| Formula | Symmetry | Case | Theory | Remark | Result | measured |
|---|---|---|---|---|---|---|
| silver | No. 229 | - | DFT-r2SCAN | - | length of lattice vector a 3.267 Å; density 10.28 g/cc; average nearest-neighbour interatomic distance 2.829 Å; average nearest-neighbor distance around Ag (CN = 8) 2.829 Å | Ag (cubic, Fm-3m): density 10.49 g/cm³ |
| marcasite-type RuTe2 | Pnnm | - | DFT-PBE | - | length of lattice vector a 5.346 Å; b-axis lattice constant 6.463 Å; cell parameter along the c axis 4.064 Å | a = 5.292, b = 6.404, c = 4.012 Å (diffraction, on the paper's own axes) |
| CoFe | P-6m2 | - | DFT-PBE | doubtful | length of lattice vector a 2.455 Å; cell parameter along the c axis 3.916 Å; density 9.329 g/cc; average nearest-neighbour interatomic distance 2.417 Å; minimum distance between any two atoms 2.417 Å | CoFe (phase not stated): density 8031 kg/m³ |
| Sn3N4 | P31c | - | DFT-PBEsol | - | length of lattice vector a 9.104 Å; cell parameter along the c axis 6.588 Å | - |
| β-AgMgSb | - | Se substitutional on Sb (SeSb), sublattice concentration 1/8 | DFT-PBE | - | length of lattice vector a 4.463 Å; cell parameter along the c axis 6.892 Å; average distance from the dopant site to its 9 nearest neighbors 3.068 Å; relative change in volume per atom 0.326 % | - |
| Ba2Zr6BCl17 | I4/m | Se substituting for Cl (site 4 of 4), 1 in 17 | DFT-PBEsol | - | length of lattice vector a 11.48 Å; cell parameter along the c axis 9.962 Å; average distance from the dopant site to its 2 nearest neighbors 2.596 Å; relative change in volume per atom 0.731 % | - |
| Mg₂GeSiN₄ | No. 4 | Al substitutional on Si (AlSi), sublattice concentration 1/4 | DFT-PBEsol | - | length of lattice vector a 5.440 Å; b-axis lattice constant 5.093 Å; cell parameter along the c axis 6.559 Å; average distance from the dopant site to its 4 nearest neighbors 1.871 Å; relative change in volume per atom 1.485 % | - |
| ordered PbTe₀.₂₅Se₀.₇₅ | No. 221 | Bi substitutional on Pb (BiPb) (next to 4 Se and 2 Te), sublattice concentration 1/16 | DFT-PBEsol | - | length of lattice vector a 6.194 Å; average distance from the dopant site to its 6 nearest neighbors 3.040 Å; relative change in volume per atom -0.265 % | - |